Computed values

B1 indium(II) selenide
functional: DFT (PBEsol)
V/N: 24.4 Å³ per atom

antifluorite dilithium telluride (Fm3̄m, cubic), ε_biax = -1% in the (001) plane
functional: SevenNet-0 (machine-learned potential)
V/N: 22.6 Å³ per atom
measured: unstrained Li2Te (Fm-3m): volume = 22.93 Å³/atom (diffraction)

Hf-Pt-Au compound HfPt₂Au (I4/mmm, tetragonal), ε_biax = +1% in the (001) plane
functional: r²SCAN-L
V/N: 17.1 Å³ per atom

Y₂SiTe (C2/m, monoclinic)
functional: MACE-MPA-0 (machine-learned potential)
V/N: 27.3 Å³ per atom

cadmium hafnium nitride (CdHfN₂) (R3̄m, rhombohedral)
functional: hybrid DFT (HSE06)
V/N: 12.6 Å³ per atom

wurtzite SiGe (P63mc), at 4 GPa
functional: hybrid DFT (HSE06)
V/N: 20.5 Å³ per atom

yttrium thallium selenide (YTlSe₂) (P6₃/mmc, hexagonal), ε_biax = +2% in the (0001) plane
functional: PET-OMat-S (machine-learned potential)
V/N: 30.3 Å³ per atom

SiTe (Cmc21)
functional: r²SCAN+rVV10
V/N: 28.7 Å³ per atom

AlBN₂ (P4̄m2, tetragonal), under 7.5 GPa
functional: DFT (PBEsol)
V/N: 7.8 Å³ per atom

lithium magnesium hafnium selenide (Li₂MgHfSe₄) (P2/m, monoclinic)
functional: DFT (PBEsol)
V/N: 19.9 Å³ per atom

PoTeCl2 (C2/m)
functional: r²SCAN+D3(BJ)-ATM
V/N: 29.8 Å³ per atom

Ta-Nb compound Ta₄Nb₃ (P6/mmm, hexagonal), ε_biax = -3.6% in the (0001) plane
functional: DFT (PBEsol)
V/N: 17.2 Å³ per atom

magnesium zinc arsenide (Mg₂ZnAs₂) (P3m1, trigonal), ε_biax = -2.25% in the (0001) plane
functional: DFT-LDA
V/N: 18.8 Å³ per atom

magnesium cadmium lead nitride (MgCdPb₂N₄) (I4̄, tetragonal)
functional: hybrid DFT (HSE06)
V/N: 15.8 Å³ per atom

La-Pt-Sn compound LaPtSn (P6̄m2, hexagonal), ε_biax = -2.4% in the (112̄0) plane
functional: DFT (PBEsol)
V/N: 23.5 Å³ per atom
measured: unstrained LaPtSn (Pnma): volume = 23.63 Å³/atom (diffraction)

Ta₂Nb₄CN₂ (C2, monoclinic)
functional: r²SCAN+SOC
V/N: 13.5 Å³ per atom